Computed values

Hf4AlSi (No. 97), (103)-oriented surface; r2SCAN+rVV10; surface energy: 2.59 J/m2
Zr3Se (P42/n); r2SCAN+D4; magnetic moment per atom: 0.00 μB per atom
Ba2MgO3 (C2/c); HSE06, with r2SCAN's spin-orbit correction; calculated bandgap of the photodiode absorber: 5.09 eV
SrLaO2(O2) (No. 8); r2SCAN; average volume per atom: 16.6 Å³/atom
CaNbO3 (No. 62), (120)-oriented surface; PBEsol; surface energy: 1.30 J/m2
Mg2HgTe3 (No. 9); an optimally tuned hybrid (PBE-based); tuned percentage of short-range HF exchange: 35.3 %; WF spread Ω for the orbital used to tune the hybrid: 7.61 Å²
kesterite Ag2ZnSnTe4, temperature: 900, bands: hse06, doping: 19; Boltzmann transport at a constant relaxation time (r2SCAN's bands fitted to HSE06's, with spin-orbit coupling); S (p = 10¹⁹ cm⁻³, T = 900 K, constant τ): 397 uV/K; m*_cond (10¹⁹ holes/cm³, 900 K): 0.52 m₀; p-type complexity factor Nv*K* at 900 K and p = 10¹⁹ cm⁻³: 1.7; maximum p-type power factor at 900 K (τ = 10 fs): 29.9 μW/(cm K²); maximum p-type power factor along the best axis at 900 K (τ = 10 fs): 32.0 μW/(cm K²); thermoelectric power factor (PF) anisotropy ratio, best/worst axis, with hole doping optimised for the best axis (T = 900 K): 1.1
SrAl(BO3)F2 (No. 190); r2SCAN; a-axis lattice thermal conductivity at room temperature (r2SCAN, phonon BTE): 1.95 W/mK; r2SCAN lattice thermal conductivity κL in the b direction at room temperature from the phonon Boltzmann equation: 1.95 W/mK; c-axis lattice thermal conductivity at room temperature from the Boltzmann transport equation with r2SCAN: 1.70 W/mK; thermal-conductivity-weighted median phonon mean free path at room temperature from r2SCAN BTE calculations: 2.5 nm; isotope-pure κph at room temperature, averaged over directions (BTE, r2SCAN): 1.91 W/mK; fractional four-phonon contribution to the inverse lifetime of heat-carrying phonons at room temperature from Boltzmann transport theory at the r2SCAN level: 23.4 %
Cd2SeS (No. 33), temperature: 300; r2SCAN; largest eigenvalue of κ_lat (r2SCAN, phonon BTE, T = 300 K): 7.34 W/mK; isotope-pure κph at room temperature, averaged over directions (BTE, r2SCAN): 6.90 W/mK; fractional four-phonon contribution to the inverse lifetime of heat-carrying phonons at room temperature from Boltzmann transport theory at the r2SCAN level: 33.3 %; thermal-conductivity-weighted median phonon mean free path at room temperature from r2SCAN BTE calculations: 231.1 nm; a-axis lattice thermal conductivity at room temperature (r2SCAN, phonon BTE): 6.93 W/mK; r2SCAN lattice thermal conductivity κL in the b direction at room temperature from the phonon Boltzmann equation: 6.05 W/mK
Fe2O(PO4) (No. 15), gap: HSE06, wavelength: 589, thickness: 200; an independent-particle absorption spectrum (r2SCAN+U, shifted to HSE06's gap); calculated blueshift of the optical absorption onset from the electronic band gap: 0.15 eV; n(589 nm): 1.67; double refraction for 589 nm light: 0.640
Mn4FeGa5 (No. 123); r2SCAN; K0: 108 GPa
Ca2GeO4 (Cmcm); r2SCAN0; average volume per atom: 13.8 Å³/atom; vs lab value: Ca2GeO4 (Pnma): volume 14.46 Å³/atom (295 K, diffraction)
Y12Cu5Bi (No. 71); r2SCAN; average volume per atom: 26.3 Å³/atom
Zr2NiAl3 (No. 166), (11-20)-oriented surface, no spin; PBEsol; surface energy: 2.03 J/m2
Hg5Te4Se (No. 160); r2SCAN+rVV10; modulus of rigidity (G): 13 GPa; elastic modulus (E): 35 GPa
BiTiRuO6 (No. 149); HSE06; calculated bandgap: 1.46 eV
NdAlGe (No. 109); HSE06; phonon mean-free-path at a normalised accumulated thermal conductivity of 0.5 at room temperature (Peierls–Boltzmann equation, HSE06): 47.4 nm; proportion of heat-carrying phonon scattering due to 4-phonon interactions at room temperature (Peierls-Boltzmann equation, HSE06 hybrid functional): 9.8 %
Dy2Hg3Sn3 (No. 47); r2SCAN; modulus of rigidity (G): 21 GPa; elastic modulus (E): 57 GPa
Nb2Ru3Zn (No. 65); r2SCAN; magnetic moment per atom: 0.00 μB per atom
K2PdTe2 (Immm); HSE06; κL along a at room temperature (HSE06, BTE): 2.80 W/mK; lattice contribution to the thermal conductivity along b at room temperature (Boltzmann transport, HSE06 hybrid functional): 0.76 W/mK; lattice thermal conductivity along the c axis at room temperature (BTE, HSE06): 0.78 W/mK; phonon mean-free-path at a normalised accumulated thermal conductivity of 0.5 at room temperature (Peierls–Boltzmann equation, HSE06): 17.9 nm; isotropic average of κl at room temperature in the absence of isotopic disorder (HSE06 Boltzmann transport calculation): 1.46 W/mK; proportion of heat-carrying phonon scattering due to 4-phonon interactions at room temperature (Peierls-Boltzmann equation, HSE06 hybrid functional): 13.7 %
MoTeS (P-3m1); r2SCAN+D4; ρ_calc: 6.48 g/cm3; formation energy with respect to competing phases: 75 meV/atom
LiAgAl2Se4 (No. 82); HSE06; calculated bandgap: 3.14 eV
InIrO4 (P21/c); r2SCAN; modulus of rigidity (G): 85 GPa; elastic modulus (E): 224 GPa
Y2N (No. 166); r2SCAN; average volume per atom: 21.1 Å³/atom